Calculated properties

1. Al3 As1 P1 Sb1 (space group Cm): PBE0 calculated lowest direct bandgap 2.141 eV
2. Al3 As5 Ga2 (space group I-4m2), (001) biaxial strain, ε = -0.8%: r2SCAN+D3(BJ) V/N 22.3 A^3/atom
3. TiO2 (titanium(IV) oxide) (space group P4_2/nmc), fixed HfO2 cell: GW (G0W0 from PBE) calculated E_g 2.93 eV [observed: TiO2 (TiO2(B)): band gap = 3.0 eV (n-type)]
4. rocksalt yttrium(III) phosphide (space group Fm-3m): MACE-MPA-0 (machine-learned potential) (remark: without LO-TO splitting) maximum zone-center phonon frequency (no LO-TO splitting) 240 cm^-1
5. In1 N6 Sc5 (space group P-6m2): B3LYP calculated lowest direct bandgap 2.809 eV
6. A15 Mo3Ge (space group Pm-3n): PBE average DOS within approximately ±0.2 eV of the Fermi level 0.537 states/eV per atom
7. LiZnN (space group P42/mmc): PET-MAD-S 1.6 (machine-learned potential) energy relative to the ordered F-43m structure 98.29 meV/atom
8. Cd1 N1 Sb1 Zr1 (space group P3m1): PET-OMat-S (machine-learned potential) V/N 24.9 A^3/atom
9. TiAl3-type TaNi3, under 6 GPa pressure: PET-OMat-S (machine-learned potential) V/N 12.0 A^3/atom [observed: TaNi3 (I4/mmm) at ambient pressure: volume = 12.26 Å³/atom (diffraction)]
10. Mg1 Pb1 Se1 Te1 (space group P3m1), under 1.5 GPa pressure: HSE06 calculated lowest direct bandgap 1.802 eV
11. Al3 Mg1 (space group Cmmm), (001) biaxial strain, ε = -3%: r2SCAN average DOS within approximately ±0.2 eV of the Fermi level 0.346 states/eV per atom, mean in-plane stress (negative in compression) -4.928 GPa
12. Bi2 Mg1 O6 Sn1 (space group Cm): PBE mean Mg-site bond distance (CN = 5) 2.095 Å
13. S3 Se1 Sn2 (space group P3m1), (0001) biaxial strain, ε = -3.6%: PBE+D3(BJ) out-of-plane strain normal to (0001) 2.602 %
14. SnGeSi4N8 (space group Pm), +3% biaxial strain in the (001) plane: HSE06@PBE calculated lowest direct bandgap 4.028 eV
15. Cd1 O2 Zn1 (space group P3m1): r2SCAN heat of formation -1.37 eV atom⁻¹
16. La3 N3 O4 Ta2 (space group I-4m2): PET-OMAD-S (machine-learned potential) V/N 14.0 A^3/atom
17. CuNiAl3 (space group P3m1): PBE V/N 14.4 A^3/atom
18. Be1 Mg1 S4 (space group P2_1/c): PBE V/N 16.6 A^3/atom
19. Al1 Ga2 In1 O6 (space group R3): PBE (remark: doubtful: it includes the strain energy of another functional's geometry) heat of formation -1.98 eV atom⁻¹
20. Ag1 Cl5 Na4 (space group Immm): PBE V/N 22.8 A^3/atom
21. Al1 Ge1 Ti3 (space group Pm-3m): PET-MAD-S 1.6 (machine-learned potential) (remark: without LO-TO splitting) maximum zone-center phonon frequency (no LO-TO splitting) 492 cm^-1
22. In2SeS, sheet, +1.2% biaxial strain in its plane: PBEsol calculated lowest direct bandgap 1.670 eV
23. Ag1 Au1 Cu2 (space group P3m1), fixed AgCu2In cell: PBEsol average nearest-neighbor distance 2.610 Å, mean Au-site bond distance (CN = 12) 2.872 Å
24. Ge2SiC (space group Cm): r2SCAN average DOS within approximately ±0.2 eV of the Fermi level 0.137 states/eV per atom